Calculated properties

With r2SCAN, we obtain for FeCoGe2 (R3m) a mean atomic volume of 15.3 Å³/atom.

Calculations on alpha-MnO2 with r2SCAN yield a mean atomic volume of 11.1 Å³/atom. When it is measured, the volume is 11.43 Å³/atom (diffraction).

Calculations on Tl2MoSe4 (C2) with r2SCAN yield a mean atomic volume of 28.6 Å³/atom.

With r2SCAN, we obtain for YIrB (I41md) a mean atomic volume of 16.3 Å³/atom.

With PBEsol, we obtain for Mo2MnAlGe5 (C2) a mean atomic volume of 14.2 Å³/atom.

With r2SCAN, we obtain for WRe3C2 (P-3m1) a mean atomic volume of 11.7 Å³/atom.

With r2SCAN, we obtain for AlSi3C3N (R3m) a mean atomic volume of 10.4 Å³/atom.

Calculations on Na2W4O13 (P-1) with HSEsol yield a mean atomic volume of 13.3 Å³/atom.

Calculations on brownmillerite-type Sr2Fe2O5 (Ima2) with r2SCAN+U yield a mean atomic volume of 13.6 Å³/atom. When it is measured, the volume is 13.57 Å³/atom (diffraction).

Calculations on CaYMgNbO6 (P21) with r2SCAN yield a mean atomic volume of 11.8 Å³/atom.

Calculations on SbTe2 (P-3m1) with r2SCAN+rVV10 yield a mean atomic volume of 31.8 Å³/atom.

Calculations on griceite (LiF) with r2SCAN0 yield a mean atomic volume of 7.8 Å³/atom. Experiment gives it a volume of 8.17 Å³/atom (diffraction).

With rev-vdW-DF2, we obtain for PtWSe4 (P312) a mean atomic volume of 22.2 Å³/atom.

With r2SCAN, we obtain for SnV2O6 (P-31m) a mean atomic volume of 10.4 Å³/atom.

With r2SCAN, we obtain for alpha-quartz GeO2 (P3221) a mean atomic volume of 13.6 Å³/atom. In experiments on it, the volume is 13.54 Å³/atom (298 K, diffraction).

Calculations on BiCrGeO5 (Pbam) with r2SCAN yield a mean atomic volume of 11.7 Å³/atom.

Calculations on HfTi2Mn8Zn (Cm) with r2SCAN yield a mean atomic volume of 14.8 Å³/atom.

Calculations on BaFeRuGe2 (I-4m2) with r2SCAN yield a mean atomic volume of 21.1 Å³/atom.

With r2SCAN, we obtain for VWSi2 (P21/m) a mean atomic volume of 13.7 Å³/atom.

Calculations on Fe3GaO6 (P21/c) with r2SCAN+U yield a mean atomic volume of 10.0 Å³/atom.

Calculations on NbVO4F2 (P3221) with r2SCAN+rVV10 yield a mean atomic volume of 12.5 Å³/atom.

With r2SCAN, we obtain for Ta2VFe2CoSb3 (P3m1) a mean atomic volume of 17.0 Å³/atom.

Calculations on Ca2PdZrO6 (P21/m) with r2SCAN yield a mean atomic volume of 12.2 Å³/atom.

With r2SCAN, we obtain for FeIr2 (P-3m1) a mean atomic volume of 13.6 Å³/atom.